Formula & Space group & Case & experimental value & Theory & Remark & Highest phonon wavenumber at q = 0 (without LO–TO splitting) [1/cm] \\
\hline
CuGaAl & F-43m & - & - & DFT (PBEsol) & without LO-TO splitting & 265 \\
zinc-blende cadmium monosulfide & - & under uniaxial strain of -3% in the [001] direction & CdS (F-43m): highest zone-centre phonon 246 cm⁻¹ (film, 4.1 nm, 100 K, in situ resonant Raman) & DFT (PBEsol) & without LO-TO splitting & 239 \\
GeMgO$_2$ & P4/nmm & - & - & rVV10 & without LO-TO splitting & 704 \\
HfO$_6$Sr$_2$Ti & I4/m & - & - & MACE-MPA-0 (machine-learned potential) & without LO-TO splitting & 795 \\
rock-salt molybdenum monocarbide & - & - & - & r2SCAN meta-GGA & without LO-TO splitting & 352 \\
Ge$_5$N$_8$Si & Pm & under uniaxial strain of +0.75% in the [001] direction & - & DFT (PBEsol) & without LO-TO splitting & 931 \\
titanium monoaluminide & P$\bar{6}$m2 & - & - & DFT (PBE) & without LO-TO splitting & 336 \\
Ag$_3$Br$_2$Cl$_2$Cu & R$\bar{3}$m & - & - & PET-OMAD-S (machine-learned potential) & without LO-TO splitting & 209 \\
ScInGe & F-43m & - & - & PET-MAD-S 1.6 (machine-learned potential) & without LO-TO splitting & 170 \\
In$_2$NP & P3m1 & applied [1$\bar{1}$00]–[0001] shear of +3% & - & PET-MAD-S 1.6 (machine-learned potential) & without LO-TO splitting & 502 \\
Ge$_5$Si$_3$ & P3m1 & (0001) plane strained biaxially by +1.5% & - & GFN1-xTB (tight binding) & without LO-TO splitting & 318 \\
antifluorite sodium monosulfide & Fm$\bar{3}$m & - & - & DFT-LDA & without LO-TO splitting & 220 \\
Cs2BaZrS4 & P-3m1 & - & - & PET-OMat-S (machine-learned potential) & without LO-TO splitting & 255 \\
ZrTi2N3 & I4/mmm & -1% biaxial strain in the (001) plane & - & PET-MAD-S 1.6 (machine-learned potential) & without LO-TO splitting & 589 \\
HfS2 & - & sheet, +1.5% uniaxial strain in its plane, at right angles to a shortest lattice vector & - & DFT (PBE) & without LO-TO splitting & 313 \\
LuO$_3$Sc & P3m1 & - & - & DFT (PBE) & doubtful; without LO-TO splitting & 536 \\